DFT results

Formula & Space group & Case & Theory & Result & lab value \\
\hline
BaPdZn & P63/mmc & - & DFT (LDA) & shear modulus 19 GPa; elastic modulus (E) 51 GPa & - \\
BiMg2O4 & P2221 & - & DFT-r2SCAN & incompressibility 121 GPa & - \\
nickel orthosilicate & Fd$\bar{3}$m & - & r²SCAN+U+rVV10 & computed band-gap energy 3.69 eV & - \\
titanium molybdenum carbide TiMo$_2$C$_2$ & C2/c & - & r²SCAN+rVV10 & shear modulus 158 GPa; elastic modulus (E) 390 GPa & - \\
lanthanum palladium telluride LaPd$_2$Te$_2$ & Pnma & - & r²SCAN+rVV10 & ΔH$_f$ -1.05 eV atom⁻¹ & - \\
scandium telluride Sc$_5$Te$_3$ & P6$_3$/mcm & - & r²SCAN+rVV10 & D$_{calc}$ 5.62 g/cm3; energy relative to competing phases 102 meV atom⁻¹; cohesive energy (E$_{coh}$) 4.52 eV atom⁻¹; density of states at the Fermi level 0.55 per eV per atom & - \\
arsenopyrite-type RuSbTe & - & - & r²SCAN+rVV10 & elongation of the crystal's equilibrium form 1.03; flatness of the equilibrium crystal shape 1.082; area fraction of the dominant facet family in the Wulff shape 24 %; average surface energy γ$_{avg}$ of the Wulff particle 1.30 J m⁻²; nanoparticle formation energy (size 5 nm) -0.142 eV atom⁻¹; Wulff crystal sphericity 0.93 & - \\
lead beryllium titanium oxide Pb$_7$BeTi$_{12}$O$_{32}$ & Cm & (001) surface plane & r²SCAN+rVV10 & surface energy σ 0.27 J m⁻² & - \\
Ge2 Mn1 Te4 & R$\bar{3}$m & - & r²SCAN+rVV10 & volume per atom 27.1 Å³/atom & - \\
Sc6Al2O & P-3m1 & - & DFT-r2SCAN & ΔH$_f$ -1.00 eV atom⁻¹ & - \\
copper manganese oxide Cu$_6$Mn$_9$O$_{20}$ & P$\bar{1}$ & - & r²SCAN+U & volume per atom 10.4 Å³/atom & - \\
K3 Si1 Te3 & C2/m & - & DFT-r2SCAN & ΔH$_f$ -0.99 eV atom⁻¹ & - \\
layered Li$_2$MnO$_3$ & - & - & DFT-HSE06 & computed band-gap energy 4.11 eV & optical gap 2.03 eV (roughly, at an unstated temperature, from the optical absorption edge) \\
O11 P2 W2 & P2$_1$/m & - & DFT-r2SCAN & net spin moment 0.00 μB per atom & - \\
BiCd2AlO6 & R3 & - & DFT-HSE06 & computed band-gap energy 2.20 eV & - \\
Ag2InAlTe4 & I-4 & - & DFT-r2SCAN & incompressibility 44 GPa & - \\
magnesium zinc manganese telluride Mg$_{24}$Zn$_7$MnTe$_{32}$ & P$\bar{4}$3m & - & r²SCAN+rVV10 & incompressibility 41 GPa & - \\
Mg24 S1 Te31 Zn8 & R3m & - & HSEsol & volume per atom 31.5 Å³/atom & - \\
intermetallic Ni$_2$Zn$_{11}$ & I$\bar{4}$3m & - & DFT-r2SCAN & incompressibility 118 GPa & - \\
Ba3InN & C2/m & - & DFT-r2SCAN & energy cost of the most favourable interchange of two atoms of different species 2.20 eV & - \\
intermetallic Ca$_3$Rh$_4$Ga$_4$ & I$\bar{4}$3m & compare: mixture & DFT-PBEsol & PBEsol band gap 0.00 eV & - \\
strontium zinc phosphide SrZn$_2$P$_2$ & P$\bar{3}$m1 & - & DFT-r2SCAN & ΔH$_f$ -0.84 eV atom⁻¹ & - \\
Ag7 O28 P8 Zn1 & C2 & - & DFT-r2SCAN & D$_{calc}$ 4.63 g/cm3; energy relative to competing phases 14 meV atom⁻¹; cohesive energy (E$_{coh}$) 4.55 eV atom⁻¹ & - \\
NiAs-type manganese antimonide & P6$_3$/mmc & (21$\bar{3}$0) surface plane & DFT-r2SCAN & surface energy σ 0.90 J m⁻² & - \\